Calculations on Be1 Hg4 S4 Te1 (R3m) with vdW-DF3-opt2 yield a volume of 25.4 Å³/atom. With rVV10, we obtain for Sc₂CH₂ (P-3m1) a volume of 10.9 Å³/atom. With DFT (PBEsol), we obtain for Ge1 Mg2 P4 Si1 (I-4) a volume of 21.3 Å³/atom. With PET-MAD-S 1.6 (machine-learned potential), we obtain for Ir5 Pt1 (Cmmm) (biaxially strained by +2% in the (001) plane) a volume of 14.8 Å³/atom. With mBEEF, we obtain for copper aluminum disulfide (P6₃/mmc) a volume of 18.7 Å³/atom. In the lab, CuAlS2 (I-42d) shows a volume of 18.57 Å³/atom (diffraction). With DFT-LDA, we obtain for TiCoSi (Pnma) a volume of 12.3 Å³/atom. With rev-vdW-DF2, we obtain for Ag2 In1 La1 O4 (P-3m1) a volume of 17.3 Å³/atom. With DFT (PBEsol), we obtain for La1 Si1 Sn2 Zn1 (I4mm) a volume of 23.3 Å³/atom. Calculations on Ag1 K1 O2 (Pmmm) with vdW-DF-C09 yield a volume of 15.2 Å³/atom. With r2SCAN+D3(BJ)-ATM, we obtain for cesium hexafluoroaurate (R-3) (biaxially strained by -3% in the (10-10) plane) a volume of 16.7 Å³/atom. With PET-MAD-S 1.6 (machine-learned potential), we obtain for Ag1 At4 In1 (I-4) (biaxially strained by -0.8% in the (001) plane) a volume of 42.3 Å³/atom. Calculations on Al1 In3 P4 (R3m) with PET-MAD-S 1.6 (machine-learned potential) yield a volume of 24.4 Å³/atom. With r2SCAN meta-GGA, we obtain for Ni2 Sc1 Zr1 (Amm2) a volume of 16.4 Å³/atom. Calculations on Ti4Pt4Sn3Si (P-43m) with DFT (PBEsol) yield a volume of 18.7 Å³/atom. With optB88-vdW, we obtain for KNbO3 (Amm2) (+0.8% biaxial strain in the (010) plane) a volume of 13.4 Å³/atom. In the lab, unstrained KNbO3 (Amm2) shows a volume of 12.94 Å³/atom (diffraction). With DFT (PBEsol), we obtain for As2 Ni1 Sr1 Ti1 (I-4m2) a volume of 19.5 Å³/atom.